crystal; symmetry; case; method; V/N [A^3/atom]; experimental value
Ge4RuP4; P1, No. 1; (001) biaxial strain, ε = -1.5%; HSE06; 17.6; -
Ti3RuZnCd; I4/mmm; -; MACE-MPA-0 (machine-learned potential); 16.3; -
TiSiO4; I41/a, No. 88; -; MACE-MPA-0+D3(BJ) (machine-learned potential); 8.9; -
SrBaSe2O6; R-3, No. 148; +0.5% strain applied along the [1-100] axis; PBEsol; 17.6; -
MoPAs; Cmc21; -1.5% biaxial strain in the (001) plane; MACE-MPA-0 (machine-learned potential); 15.3; -
WV; R-3m, No. 166; superlattice with 4/4 periodicity; PBEsol; 14.4; -
Ba2CN2Br2; C2/m, No. 12; (001) biaxial strain, ε = -1%; r2SCAN; 26.7; -
Al3NiCoRu; P4mm, No. 99; (001) biaxial strain, ε = +2%; LDA; 12.2; -
corundum-type Ga2O3; -; -; r2SCAN; 9.6; Ga2O3 (C2/m): volume = 10.44 Å³/atom (273 K, diffraction)
NbAs; I41md, No. 109; -; r2SCAN; 17.6; volume = 17.39 Å³/atom (diffraction)
Al4NSb3; I-42m; +4.5% uniaxial strain along [110]; PBEsol; 23.0; -
Ca6Te2Se3; C2/m; -; r2SCAN; 30.4; -
NiPtAl2; P4/mmm; +1.6% uniaxial strain along [001]; HSE06; 13.2; -
In5PAs4; I-4m2; -1.2% biaxial strain in the (001) plane; LDA; 26.8; -
Sr2Fe2OS2Cl2; I4/mmm; -2% uniaxial strain along [001]; MACE-MPA-0 (machine-learned potential); 20.6; -
PdF2-type MgF2; -; 4 GPa; PET-OMat-S (machine-learned potential); 10.1; MgF2 (P42/mnm) at ambient pressure: volume = 10.73 Å³/atom (diffraction)
AgTa2Cl12; P-1, No. 2; -; r²SCAN+D3(BJ); 25.3; -
Ca2GeTe3; P-3m1, No. 164; -; r2SCAN; 30.9; -
ordered NbAs0.25P0.75; Pmm2, No. 25; -; r2SCAN; 16.4; -
Al3Cu2PtRu2; Cmm2, No. 35; -; PET-MAD-S 1.6 (machine-learned potential); 13.6; -
Co2C; Pnnm; -2.25% biaxial strain in the (001) plane; PET-OMat-S (machine-learned potential); 8.9; unstrained Co2C (Pnnm): volume = 9.38 Å³/atom (diffraction)
Al3Co4Si4; I-43m; -; PBEsol; 13.9; -
CuNiSr2Sb2; P-6m2, No. 187; (0001) biaxial strain, ε = +2.4%; r²SCAN+rVV10; 26.1; -
CdAs2; I4122, No. 98; -1.6% strain applied along the [110] axis; PBEsol; 24.4; -
CaSrBa2S4; P2/m, No. 10; +0.75% strain applied along the [100] axis; HSE06; 29.1; -
In3Sc6P2N; C2/m, No. 12; -; PET-OMat-S (machine-learned potential); 20.6; -
RhW4; R-3m, No. 166; -; optB86b-vdW; 15.6; -
chalcopyrite GaCuTe2; I-42d, No. 122; +1.5% strain applied along the [110] axis; PBEsol; 26.9; -
Cu2V2TiTa3; Pmm2, No. 25; -; r2SCAN; 15.2; -
CuNaSe; Cmcm, No. 63; -; PBEsol; 21.3; CuNaSe (P4/nmm): volume = 19.11 Å³/atom (diffraction)
La2Zn3Ge; Pmm2; -; r²SCAN+SOC; 23.4; -
Ba3Mg3SbAs2H3; R3; -; HSE06; 23.4; -